TaMoP2Cl2 (space group P-6m2)
functional: PBE+D3(BJ)
lattice parameter along the a axis: 3.084 Å
lattice parameter c: 12.60 Å
density: 6.553 g/cm3
average nearest-neighbor distance: 2.490 Å
minimum distance from P to its nearest neighbors: 2.459 Å
longest P–neighbour distance in the first coordination sphere: 2.459 Å

Co2Tl2B2O7 (space group P-31c)
functional: PBE+U
lattice parameter along the a axis: 5.028 Å
lattice parameter c: 16.31 Å

ordered Ge0.25Si0.75 (space group P3m1), -0.8% uniaxial strain along [0001]
functional: DFT (PBE)
lattice parameter along the a axis: 3.907 Å
lattice parameter c: 6.395 Å
density: 3.081 g/cm3
average nearest-neighbor distance: 2.382 Å
minimum distance from Si to its nearest neighbors: 2.370 Å
longest Si–neighbour distance in the first coordination sphere: 2.429 Å

InAlO3 (indium aluminum oxide) (space group Cm), -0.75% uniaxial strain along [001]
functional: DFT (PBE)
lattice parameter along the a axis: 12.20 Å
b-axis lattice constant: 3.131 Å
lattice parameter c: 6.421 Å
density: 5.367 g/cm3
average nearest-neighbor distance: 1.916 Å
minimum distance from Al to its nearest neighbors: 1.815 Å

Pb2O3 (space group P21/c), +2.4% uniaxial strain along [100]
functional: DFT (PBEsol)
lattice parameter along the a axis: 7.739 Å
b-axis lattice constant: 5.616 Å
lattice parameter c: 7.772 Å
density: 9.890 g/cm3
average nearest-neighbor distance: 2.186 Å
minimum distance from O to its nearest neighbors: 2.127 Å
measured: unstrained Pb2O3 (P21/c): density 10.05 g/cm³ (298 K)

cadmium(II) iodide, 2D slab
functional: DFT (PBEsol)
lattice parameter along the a axis: 4.224 Å
average nearest-neighbor distance: 2.976 Å
vertical distance between the top and bottom atoms: 3.412 Å
minimum distance from I to its nearest neighbors: 2.976 Å
longest I–neighbour distance in the first coordination sphere: 2.976 Å

SiC11 (space group P-6m2)
functional: rev-vdW-DF2
lattice parameter along the a axis: 2.602 Å
lattice parameter c: 20.45 Å
density: 2.219 g/cm3
average nearest-neighbor distance: 1.502 Å

chromic oxide (space group R-3c)
functional: DFT-LDA
lattice parameter along the a axis: 4.710 Å
lattice parameter c: 13.83 Å
density: 5.697 g/cm3
average nearest-neighbor distance: 1.908 Å
measured: a = 4.958 Å (corundum, 298 K), density 5.21 g/cm³ (corundum)

AlNa2BC2 (space group P-6m2), at 4 GPa
functional: DFT (PBEsol)
lattice parameter along the a axis: 3.135 Å
lattice parameter c: 8.375 Å
density: 2.510 g/cm3
average nearest-neighbor distance: 2.100 Å
minimum distance from C to its nearest neighbors: 1.810 Å
longest C–neighbour distance in the first coordination sphere: 1.810 Å

Mg4HfSiO8 (space group C2/m), at 16 GPa
functional: r2SCAN meta-GGA
lattice parameter along the a axis: 10.01 Å
b-axis lattice constant: 5.728 Å
lattice parameter c: 5.833 Å
density: 5.242 g/cm3
average nearest-neighbor distance: 1.856 Å
minimum distance from Si to its nearest neighbors: 1.767 Å

Hf2NbTi3C6 (hafnium niobium titanium carbide) (space group C2/m), -3.6% biaxial strain in the (001) plane
functional: r2SCAN meta-GGA
lattice parameter along the a axis: 15.82 Å
b-axis lattice constant: 3.047 Å
lattice parameter c: 5.527 Å
density: 8.751 g/cm3
average nearest-neighbor distance: 2.140 Å
minimum distance from Ti to its nearest neighbors: 2.114 Å

Mg3SSe2 (space group P3m1)
functional: DFT (PBE)
lattice parameter along the a axis: 4.164 Å
lattice parameter c: 10.22 Å
density: 2.846 g/cm3
average nearest-neighbor distance: 2.526 Å
minimum distance from Mg to its nearest neighbors: 2.465 Å
longest Mg–neighbour distance in the first coordination sphere: 2.593 Å

ordered Sn0.5Si0.5O2 (space group P21/c)
functional: DFT (PBEsol)
lattice parameter along the a axis: 5.274 Å
b-axis lattice constant: 4.552 Å
lattice parameter c: 5.287 Å
density: 5.931 g/cm3
average nearest-neighbor distance: 1.820 Å
β (conventional cell): 111.5 degrees

La2Ni2GaAs (lanthanum nickel gallium arsenide) (space group Imm2)
functional: DFT (PBEsol)
lattice parameter along the a axis: 4.088 Å
b-axis lattice constant: 4.122 Å
lattice parameter c: 14.50 Å
density: 7.339 g/cm3
average nearest-neighbor distance: 2.628 Å
minimum distance from Ga to its nearest neighbors: 2.402 Å

CoPt2Ni2Si4 (cobalt platinum nickel silicide) (space group P3m1), +0.5% uniaxial strain along [0001]
functional: DFT (PBE)
lattice parameter along the a axis: 3.937 Å
lattice parameter c: 9.671 Å
density: 8.683 g/cm3
average nearest-neighbor distance: 2.311 Å
minimum distance from Si to its nearest neighbors: 2.209 Å
longest Si–neighbour distance in the first coordination sphere: 2.670 Å

ordered In0.5Ga0.5N (space group P3m1), at 9 GPa
functional: DFT (PBEsol)
lattice parameter along the a axis: 3.291 Å
lattice parameter c: 5.422 Å
density: 6.940 g/cm3
average nearest-neighbor distance: 1.960 Å
minimum distance from Ga to its nearest neighbors: 1.892 Å
longest Ga–neighbour distance in the first coordination sphere: 1.985 Å

FeMnSSe (space group R3m), -2.4% biaxial strain in the (10-10) plane
functional: DFT (PBEsol)
lattice parameter along the a axis: 3.528 Å
lattice parameter c: 16.02 Å
density: 6.563 g/cm3
average nearest-neighbor distance: 2.319 Å
minimum distance from Mn to its nearest neighbors: 2.369 Å
longest Mn–neighbour distance in the first coordination sphere: 2.595 Å

TiWVC2 (titanium tungsten vanadium carbide) (space group R3m)
functional: r2SCAN meta-GGA
lattice parameter along the a axis: 3.011 Å
lattice parameter c: 21.27 Å
density: 9.149 g/cm3
average nearest-neighbor distance: 2.094 Å
minimum distance from W to its nearest neighbors: 2.086 Å
longest W–neighbour distance in the first coordination sphere: 2.086 Å

BaPbHf2O6 (barium lead hafnium oxide) (space group Pmm2)
functional: DFT (PBEsol)
lattice parameter along the a axis: 4.134 Å
b-axis lattice constant: 8.258 Å
lattice parameter c: 4.148 Å
density: 9.354 g/cm3
average nearest-neighbor distance: 2.177 Å

CaMg9Co2 intermetallic (space group P6/mmm), +0.8% uniaxial strain along [1-100]
functional: DFT (PBEsol)
lattice parameter along the a axis: 8.832 Å
lattice parameter c: 3.941 Å
density: 2.362 g/cm3
average nearest-neighbor distance: 2.717 Å
minimum distance from Mg to its nearest neighbors: 2.541 Å
longest Mg–neighbour distance in the first coordination sphere: 3.278 Å

ordered RuGe0.25Si0.75 (space group R3)
functional: DFT-LDA
lattice parameter along the a axis: 6.622 Å
lattice parameter c: 8.203 Å
density: 8.974 g/cm3
average nearest-neighbor distance: 2.384 Å

Ruddlesden-Popper Fe2Sr3O6 (space group I4/mmm), -1.2% biaxial strain in the (110) plane
functional: DFT (PBE)
lattice parameter along the a axis: 3.884 Å
lattice parameter c: 19.97 Å
density: 5.188 g/cm3
average nearest-neighbor distance: 2.098 Å
minimum distance from O to its nearest neighbors: 1.930 Å
longest O–neighbour distance in the first coordination sphere: 1.963 Å

TiSi (space group Cmmm), +1.2% biaxial strain in the (100) plane
functional: DFT (PBEsol)
lattice parameter along the a axis: 3.569 Å
b-axis lattice constant: 4.176 Å
lattice parameter c: 3.831 Å
density: 4.419 g/cm3
average nearest-neighbor distance: 2.618 Å
minimum distance from Si to its nearest neighbors: 2.618 Å
measured: unstrained TiSi (Pnma): density 4.21 g/cm³ (X-ray)

orthorhombic lanthanum chromium oxide, spins ferromagnetic
functional: DFT (PBE)
lattice parameter along the a axis: 5.558 Å
b-axis lattice constant: 7.829 Å
lattice parameter c: 5.535 Å
density: 6.589 g/cm3
average nearest-neighbor distance: 2.084 Å
measured: LaCrO3 (orthorhombic perovskite, Pnma): a = 5.483, b = 7.769, c = 5.507 Å (300 K, Pnma setting, powder XRD, on the paper's own axes); LaCrO3 (perovskite, Pnma): density 6.74 g/cm³

HfPt5 intermetallic (space group F-43m), at 10 GPa
functional: DFT (PBE)
lattice parameter along the a axis: 7.305 Å
density: 19.66 g/cm3
average nearest-neighbor distance: 2.726 Å
mean first-shell distance at the Pt site: 2.774 Å

calcite-type scandium orthoborate, +1% biaxial strain in the (11-20) plane
functional: DFT (PBE)
lattice parameter along the a axis: 4.829 Å
lattice parameter c: 15.62 Å
density: 3.304 g/cm3
average nearest-neighbor distance: 1.542 Å
minimum distance from B to its nearest neighbors: 1.389 Å
longest B–neighbour distance in the first coordination sphere: 1.391 Å
measured: unstrained ScBO3 (R-3c): a = 4.754, c = 15.277 Å (powder, X-ray diffraction at ambient conditions); unstrained ScBO3 (calcite type, R-3c): density 3.45 g/cm³

Ti2SiGeO8 (space group Immm), +1.5% biaxial strain in the (001) plane
functional: r2SCAN meta-GGA
lattice parameter along the a axis: 5.773 Å
b-axis lattice constant: 6.401 Å
lattice parameter c: 6.322 Å
density: 4.612 g/cm3
average nearest-neighbor distance: 1.864 Å
minimum distance from Ge to its nearest neighbors: 1.905 Å

AlSc2N3 (aluminum scandium nitride) (space group Immm)
functional: DFT (PBE)
lattice parameter along the a axis: 3.085 Å
b-axis lattice constant: 4.466 Å
lattice parameter c: 9.237 Å
density: 4.147 g/cm3
average nearest-neighbor distance: 2.141 Å
minimum distance from Sc to its nearest neighbors: 2.176 Å

ZrHf2S5Se (space group P3m1), +1.5% biaxial strain in the (0001) plane
functional: r²SCAN+D3(BJ)
lattice parameter along the a axis: 3.712 Å
lattice parameter c: 17.61 Å
density: 5.432 g/cm3
average nearest-neighbor distance: 2.570 Å
minimum distance from S to its nearest neighbors: 2.542 Å
longest S–neighbour distance in the first coordination sphere: 2.572 Å

RuCoAl2 intermetallic (space group P4/mmm), -0.8% biaxial strain in the (001) plane
functional: r2SCAN meta-GGA
lattice parameter along the a axis: 2.893 Å
lattice parameter c: 5.839 Å
density: 7.269 g/cm3
average nearest-neighbor distance: 2.499 Å
minimum distance from Ru to its nearest neighbors: 2.542 Å
longest Ru–neighbour distance in the first coordination sphere: 2.542 Å

Na4HgCrO5 (sodium mercury chromium oxide) (space group Cmcm)
functional: PBE+U
lattice parameter along the a axis: 9.859 Å
b-axis lattice constant: 5.788 Å
lattice parameter c: 11.02 Å

Zr5Al2C3 (space group R-3m), -1% biaxial strain in the (0001) plane
functional: DFT (PBEsol)
lattice parameter along the a axis: 3.269 Å
lattice parameter c: 51.71 Å
density: 5.687 g/cm3
average nearest-neighbor distance: 2.414 Å
minimum distance from C to its nearest neighbors: 2.229 Å
longest C–neighbour distance in the first coordination sphere: 2.354 Å